Computed values

formula & space group & system & functional & volume in RPBE [Å³ per atom] & formation energy in RPBE [eV per atom] & experiment \\
\hline
BaSi & Cmcm & compare: elements & RPBE & 32.81 & -0.413 & volume 30.97 Å³/atom (diffraction), formation enthalpy -100 kJ/mol (give or take 0.03, by Knudsen effusion) \\
CaAl₂O₄ & P2₁/m & compare: mixture & RPBE & 10.93 & -2.824 & CaAl2O4 (P21/c): volume 12.76 Å³/atom (diffraction), formation enthalpy -560 kcal/mol (298 K) \\
Nb₄CoSi & P4/mcc & compare: mixture & RPBE & 16.35 & -0.355 & - \\
Zr₂V₂C₃ & C2/m & compare: mixture & RPBE & 12.69 & -0.677 & - \\